Calculated properties

Sr$_{7}$MgSn$_{8}$F$_{48}$ in Fm-3m | r²SCAN0 | formation energy from the elements -3.36 eV atom⁻¹
potassium pentafluorotellurate in Pbcm | r²SCAN | formation energy from the elements -2.60 eV atom⁻¹
thorium titanate in C2/m | r²SCAN | formation energy from the elements -3.62 eV atom⁻¹ [observed: formation enthalpy = -3097 kJ/mol (298 K, oxide melt drop solution calorimetry)]
SnMo$_{5}$O$_{8}$ in P2$_{1}$/c | r²SCAN+U | formation energy from the elements -1.57 eV atom⁻¹
indium arsenate in Cmcm | HSE06 | formation energy from the elements -1.46 eV atom⁻¹ [observed: InAsO4 (phase not stated): formation enthalpy = -233.8 kcal/mol (298 K)]
Ba$_{3}$Ir$_{2}$Ga in P4/mmm | r²SCAN | formation energy from the elements -0.13 eV atom⁻¹
MgHg3Te4 in P-43m | SCAN | formation energy from the elements -0.35 eV atom⁻¹
PbY5Te4 in I4/m | r²SCAN+rVV10 | formation energy from the elements -1.44 eV atom⁻¹
ScIn3Al8Sb12 in P1 | HSEsol | formation energy from the elements -0.26 eV atom⁻¹
InAlGeS in I2$_{1}$2$_{1}$2$_{1}$ | r²SCAN | formation energy from the elements -0.43 eV atom⁻¹
CuTe8S7O32 in P1 | r²SCAN | formation energy from the elements -1.03 eV atom⁻¹
Sm$_{3}$Mg$_{7}$Ga$_{4}$ in C2/m | r²SCAN | formation energy from the elements -0.40 eV atom⁻¹
Ba$_{2}$CeMnO$_{5}$ in Cmc2$_{1}$ | r²SCAN+U | formation energy from the elements -2.99 eV atom⁻¹
YAgGa in C2/m | r²SCAN | formation energy from the elements -0.54 eV atom⁻¹
HoZnIn in P6$_{3}$/mmc | r²SCAN | formation energy from the elements -0.53 eV atom⁻¹
Nb$_{3}$Mo in Pm-3n | r²SCAN | formation energy from the elements 0.06 eV atom⁻¹
Pt2MnSi in Pnma | r²SCAN | formation energy from the elements -0.67 eV atom⁻¹
Pb9TiO11 in P4, no spin | r²SCAN+rVV10 | formation energy from the elements -1.58 eV atom⁻¹
RaAg$_{2}$S$_{2}$ in I4$_{1}$/amd | r²SCAN | formation energy from the elements -1.01 eV atom⁻¹
Cs$_{2}$GeTe$_{4}$ in Pnma | r²SCAN+rVV10 | formation energy from the elements -0.72 eV atom⁻¹
Cd2AuGaSe2S2 in Cm | r²SCAN+rVV10 | formation energy from the elements -0.51 eV atom⁻¹
LuPdAl in Imma | r²SCAN | formation energy from the elements -0.85 eV atom⁻¹
murdochite-type Ni6MnO8 in Fm-3m | r²SCAN | formation energy from the elements -1.35 eV atom⁻¹
Ca$_{2}$Ru$_{3}$O$_{8}$ in C2/m | r²SCAN | formation energy from the elements -1.84 eV atom⁻¹